{"compound": "AuGa3", "space_group": "Amm2", "system": "+1.5% biaxial strain in the (001) plane", "method": "PBEsol", "lattice parameter a [Å]": 6.073, "cell parameter along the b axis [Å]": 2.908, "unit-cell parameter c [Å]": 8.074, "density ρ [g/cm^3]": 9.460, "mean distance to the closest neighbouring atom [Å]": 2.670, "shortest Ga nearest-neighbour distance [Å]": 2.663}
{"compound": "monoclinic HfZr2N3", "space_group": "P2/m", "method": "SevenNet-0 (machine-learned potential)", "volume per atom [Å3/atom]": 12}
{"compound": "SnPtS2Se2", "system": "2D sheet, ε_biax = +1.2% in plane", "method": "rVV10", "calculated direct band gap [eV]": 1.360}
{"compound": "rhombohedral Mo3N2", "space_group": "R-3m", "method": "PBEsol", "remark": "doubtful: it includes the strain energy of another functional's geometry", "enthalpy of formation [eV atom⁻¹]": -0.4}
{"compound": "Bi5SbSeTe8", "system": "2D sheet, ε_biax = -2% in plane", "method": "r2SCAN", "VBM depth below vacuum [eV]": 5.3}
{"compound": "rhombohedral gallium monophosphide (GaP)", "space_group": "R-3m", "system": "pressure: 12 GPa", "expt.": "GaP (F-43m) at ambient pressure: electronic permittivity = 9.11; GaP (sphalerite, F-43m) at ambient pressure: refractive index = 3.37", "method": "LDA", "minimum optical phonon frequency ω_min at the Γ point (imaginary modes negative) [cm⁻¹]": 50.02, "ε_∞ (isotropic average)": 11.96, "polarization-averaged long-wavelength refractive index": 3.459}
{"compound": "tetragonal germanium disulphide (GeS2)", "space_group": "I-42d", "system": "under uniaxial strain of +2% in the [110] direction", "method": "PET-OMat-S (machine-learned potential)", "total energy per atom referenced to zero strain [meV per atom]": 0.548, "uniaxial stress (+ tensile, − compressive) [GPa]": 0.336}
{"compound": "monoclinic Mo4Re", "space_group": "C2/m", "system": "biaxially strained by +1% in the (001) plane", "method": "PBEsol", "DOS within ~0.2 eV of E_F [states/eV per atom]": 0.834, "mean in-plane stress σ_∥ (positive = tensile) [GPa]": 4.251}